Calculated properties

[DFT (PBEsol)] RbBi [P4/mmm]: atomic volume = 35 Å3/atom
[DFT (PBE)] Mn3AlC [Pm-3m]: atomic volume = 11 Å3/atom
[DFT (PBEsol)] MnSe [R-3m], (0001) in-plane biaxial strain of +1.5%: atomic volume = 19 Å3/atom; vs experimental value: unstrained MnSe (P63mc): volume 24.70 Å³/atom (diffraction)
[PET-OMat-S (machine-learned potential)] La3Sc3Tl2C2 [P-4m2]: atomic volume = 24 Å3/atom